| crystal | space group | functional | E_form [eV atom⁻¹] | experimental value |
|---|---|---|---|---|
| Li3SnSb3Te7 | R3 | r2SCAN | -0.47 | - |
| YbAuCd | P-62m | r2SCAN | -0.71 | - |
| NaAlSeS | Pna21 | r2SCAN | -1.31 | - |
| Hf2SnB2 | P63/mmc | r2SCAN | -0.80 | - |
| RuBe2 | P-62m | r2SCAN | -0.43 | - |
| ScNb2C2 | R-3m | r2SCAN | -0.66 | - |
| Ca3Ag4Pb2 | P-6m2 | r2SCAN | -0.39 | - |
| Ca4Cu3IrN4 | Cmmm | PBEsol | -0.63 | - |
| LaHg2I3 | Cmcm | r2SCAN+rVV10 | -1.09 | - |
| Li4CaSn4Te7 | P-3m1 | r2SCAN+rVV10 | -0.79 | - |
| KBe2Br3Cl2 | C2 | PBEsol | -1.38 | - |
| AgIn5Te8 | P-42m | r2SCAN+rVV10 | -0.40 | formation enthalpy = -0.3754 eV/atom (powder, 298 K, solid-state EMF at 420-489 K) |
| SbSF | Pnma | r2SCAN | -1.20 | - |
| Ga2Te11(NH2)2 | P1 | HSE06+D3 | -0.20 | - |
| PtZn6Ge | Fm-3m | PBEsol | -0.12 | - |
| Mn3B4 | Immm | r2SCAN | -0.39 | formation enthalpy = -236.4 kJ/mol (orthorhombic, 298 K) |